DFT results

At the SevenNet-0+D3(BJ) (machine-learned potential) level, YSc2AlN4 (space group I-4m2) shows an average volume per atom of 11.6 Å3/atom.
According to DFT (PBEsol), rocksalt cadmium(II) telluride (-1.5% equibiaxial strain in (001)) has an average volume per atom of 26.3 Å3/atom. In experiments on unstrained CdTe (F-43m), the volume is 34.01 Å³/atom (diffraction).
According to DFT (PBEsol), orthorhombic tridymite (silicon(IV) oxide) (space group No. 20) has an average volume per atom of 15.4 Å3/atom. In experiments on it, the volume is 15.08 Å³/atom (diffraction).
At the PBEsol+D3 level, ordered GaSe0.25S0.75 (space group No. 156) (+1.5% equibiaxial strain in (0001)) shows an average volume per atom of 22.1 Å3/atom.
At the SevenNet-l3i5 (machine-learned potential) level, Ge3As4 (space group No. 220) shows an average volume per atom of 24.0 Å3/atom.
At the SevenNet-0 (machine-learned potential) level, TiWO5 (space group Pmc21) shows an average volume per atom of 17.0 Å3/atom.
At the PET-OMAD-S (machine-learned potential) level, WNbTa2O8 (space group No. 12) (Immm ordering) shows an average volume per atom of 11.5 Å3/atom.
At the MACE-MPA-0 (machine-learned potential) level, ordered Sn0.1Si0.4Ge0.5 (space group No. 160) (+2% equibiaxial strain in (0001)) shows an average volume per atom of 23.7 Å3/atom.
At the DFT-LDA level, L11 PtCu (space group R-3m) shows an average volume per atom of 13.1 Å3/atom.
At the DFT (PBE) level, ZnCu2 (space group No. 139) shows an average volume per atom of 12.7 Å3/atom.
At the DFT-LDA level, Zr2SSeTe2 (space group No. 156) shows an average volume per atom of 25.2 Å3/atom.
At the r2SCAN meta-GGA level, fcc elemental magnesium shows an average volume per atom of 22.6 Å3/atom. As measured, Mg (P63/mmc) has a volume of 23.79 Å³/atom (diffraction).
According to MACE-MPA-0 (machine-learned potential), Sn3Ti2O10 (space group No. 65) has an average volume per atom of 11.8 Å3/atom.
At the DFT (PBEsol) level, Pd3In2CuSn2 (space group Pmm2) shows an average volume per atom of 18.3 Å3/atom.
According to GFN1-xTB (tight binding), diamond-cubic germanium (space group No. 227) has an average volume per atom of 24.4 Å3/atom. As measured, it has a volume of 22.63 Å³/atom (diffraction).
According to DFT (PBE), Ga2Al2NAs3 (space group R3m) has an average volume per atom of 20.6 Å3/atom.